Calculations on LiV2O4 spinel (initial structure: Imma) with MACE-MPA-0 (machine-learned potential) yield an average volume per atom of 11.0 A^3/atom. As measured, it has a volume of 10.00 Å³/atom (295 K, diffraction). Calculations on Hg1 Pb1 S1 Te1 (P3m1) with DFT-LDA yield a calculated band gap of 0.00 eV. Calculations on ordered AlSb0.25As0.75 (P-43m) (+3% [001] uniaxial strain) with GW (G₀W₀@PBE) yield a calculated lowest direct bandgap of 1.208 eV. With DFT (PBE), we obtain for wurtzite Si0.5Ge0.5 (P6_3mc) (remark: without LO-TO splitting) a top zone-centre optical mode of 399 cm⁻¹. Experiment gives Si0.5Ge0.5 (diamond-type random alloy, Fd-3m) a highest zone-centre phonon of 490 cm⁻¹ (film, 300 K, Raman scattering). Calculations on BiGaO3 (P63/mmc) with vdW-DF2 yield an effective mass of electrons of 0.34 m₀. With DFT (PBEsol), we obtain for SnGe5 (Imm2) (+1.6% biaxial strain in the (100) plane) a unit cell dimension a of 4.083 Å, a b of 12.55 Å, a lattice parameter c of 5.927 Å, a mass per unit volume of 5.268 g cm⁻³, a mean NN distance of 2.514 Å and a shortest center-to-vertex distance in the Ge coordination polyhedron of 2.491 Å. Calculations on Ge2 Si3 Sn1 (P3m1) with PET-MAD-S 1.6 (machine-learned potential) yield a ΔEf of 0.08 eV/atom. With DFT (PBE), we obtain for CoNiAl intermetallic (I4mm) (uniaxial ε_[110] = +3%, ε⊥ = 0) a magnetization M of 0.41 μ_B/atom. With DFT (PBE), we obtain for Mn2Fe3PdNi4 intermetallic (P4mm) (+0.5% [110] uniaxial strain) an average DOS within approximately ±0.2 eV of the Fermi level of 0.786 states/eV per atom, a spin polarization near EF of -51.74 %, a maximum atom-resolved spin moment of 3.533 μB, a strain energy Es of 0.152 meV per atom and a uniaxial stress σ (positive in tension) of 0.618 GPa. With DFT (PBEsol), we obtain for C1 N1 V1 Zr1 (P4/mmm) (lattice parameters set to ZrNbCN values) a bulk modulus B0 of 182 GPa. With PBE+U, we obtain for the gadolinium silver chloride GdAgCl4 (Pbcn) a magnetization M of 1.17 μ_B/atom. With MACE-MPA-0+D3(BJ) (machine-learned potential), we obtain for α-silicon nitride (uniaxial ε_[1-100] = +1.5%, ε⊥ = 0) a strain energy Es of 2.990 meV per atom and a uniaxial stress σ (positive in tension) of 6.093 GPa. Calculations on ReNiPt4Ga2 intermetallic (R-3m) with DFT (PBEsol) yield a mass per unit volume of 16.84 g cm⁻³, a mean NN distance of 2.559 Å, a unit cell dimension a of 4.271 Å, a lattice parameter c of 21.81 Å and an average distance from the Ni site to its 8 nearest neighbors of 2.583 Å. Calculations on half-Heusler TiPtGe (under biaxial strain of +1% in the (111) plane) with DFT (PBE) yield a lowest zone-centre optic mode frequency (negative when imaginary) of 185.7 cm⁻¹. Calculations on wurtzite boron phosphide (+1% (0001) biaxial strain, out-of-plane dimension fixed) with RPBE yield a direction-averaged hole mass mh (harmonic mean) of 0.359 m₀. Calculations on ordered Mg0.5Zn0.5O (Pmn2_1) (under biaxial strain of +2% in the (001) plane) with DFT (PBE) yield an average volume per atom of 12.5 A^3/atom. With DFT (PBEsol), we obtain for Ba1 Se1 Te1 Zn1 (R3m) a ΔEf of -0.93 eV/atom. Calculations on the indium vanadium selenide InVSe4 (Pmn2_1) (under biaxial strain of +0.8% in the (001) plane) with PBE+D3(BJ) (remark: doubtful: the average over energy may be far from the value at the Fermi level itself, and can even change the other way) yield an average DOS within approximately ±0.4 eV of the Fermi level of 0.576 states/eV per atom. Calculations on Cl4 Cu1 I2 Sr2 (I4/mmm) with r2SCAN meta-GGA (remark: doubtful) yield an average volume per atom of 33.1 A^3/atom. With DFT (PBE), we obtain for KOs2S6 (Fd-3m) an average DOS within approximately ±0.4 eV of the Fermi level of 0.915 states/eV per atom. Calculations on AlB2-type HfB2 (P6/mmm) with DFT-LDA yield an average DOS within approximately ±0.2 eV of the Fermi level of 0.098 states/eV per atom. Calculations on a two-dimensional (2D) nanosheet of Mo3 S4 Se2 with GFN1-xTB (tight binding) yield a calculated lowest direct bandgap of 1.293 eV. Calculations on L12 Fe3Ga (Pm-3m) with DFT (PBE) yield a magnetization M of 1.75 μ_B/atom. With DFT-LDA, we obtain for the manganese tin carbide Mn3SnC (Pm-3m) (+2% (001) biaxial strain, out-of-plane dimension fixed) a magnetization M of 0.69 μ_B/atom. When unstrained Mn3SnC (cubic antiperovskite, Pm-3m) is measured, the saturation moment per atom is 0.234 μB (powder, 5 K, SQUID magnetization). With MACE-MPA-0 (machine-learned potential), we obtain for PtCu3 intermetallic (Pm-3m) a ΔEf of -0.14 eV/atom. Experimentally, it has a formation enthalpy of -43.19 kJ/mol (powder, direct synthesis calorimetry). Calculations on As4 Br1 K1 O6 (P6/mmm) with SevenNet-l3i5 (machine-learned potential) yield a ΔEf of -1.33 eV/atom. With r2SCAN meta-GGA, we obtain for Al4 As6 Ga3 P1 (Cm) a calculated lowest direct bandgap of 1.709 eV. Calculations on the potassium sodium lithium selenide KNaLi2Se2 (P4mm) with PBE+D3(BJ) yield an effective mass of electrons of 0.27 m₀. Calculations on manganese (Mn) (Im-3m) with DFT (PBE) (remark: not the ground state) yield a magnetization M of 0.88 μ_B/atom. With PET-MAD-S 1.6+D3(BJ) (machine-learned potential), we obtain for ordered NbAs0.75P0.25 (C2) (under biaxial strain of +1.6% in the (010) plane) a strain energy Es of 7.905 meV per atom and a mean in-plane stress (negative in compression) of 4.782 GPa. Calculations on the hafnium zirconium titanium oxide Hf2ZrTiO8 (C222) (+1.6% [001] uniaxial strain) with DFT (PBEsol) yield a strain energy Es of 1.354 meV per atom and a uniaxial stress σ (positive in tension) of 2.123 GPa. With DFT (PBEsol), we obtain for a two-dimensional (2D) nanosheet of Sb2 Se1 Te2 (remark: doubtful) an IP of 5.46 eV.